Simulation summary

HSE06 run on BaGaGeH(11-20) slab (space group P3m1), 8.6-Å-thick slab finished: calculated smallest valence-to-conduction band gap at the same k-point = 1.138 eV
HISS run on zinc molybdate (ZnMoO4) (space group P2/c) finished: calculated smallest valence-to-conduction band gap at the same k-point = 4.468 eV; vs experimental value: band gap 3.22 eV (wolframite)
GLLB-SC run on BeCdHgTe3 (space group Cm), (010) surface, 6.5 Å film finished: calculated smallest valence-to-conduction band gap at the same k-point = 2.367 eV
GW (G₀W₀@PBEsol) run on yttrium tantalate (YTaO4) (space group I4_1md), (110) face, 12.2-Å-thick slab finished: calculated smallest valence-to-conduction band gap at the same k-point = 5.654 eV; vs experimental value: bulk YTaO4 (C2/c): optical gap 5.0 eV (single crystal, absorption edge from Tauc plots of polarized transmittance)
HISS run on CsInBr3(110) slab (space group Fm-3m), 8.0-Å-thick slab finished: calculated smallest valence-to-conduction band gap at the same k-point = 3.224 eV
HSE06 run on CuBiO3(001) slab (space group P2_1/c), 4.2-Å-thick slab finished: calculated smallest valence-to-conduction band gap at the same k-point = 2.041 eV
HSE06 run on lead(IV) oxide (PbO2) (space group I4/m), (110) face, 15.9-Å-thick slab finished: calculated smallest valence-to-conduction band gap at the same k-point = 1.644 eV
HSE06+D3(BJ) run on niobium oxide dibromide (NbOBr2) (space group P-1), 2D form, 1L finished: calculated smallest valence-to-conduction band gap at the same k-point = 2.059 eV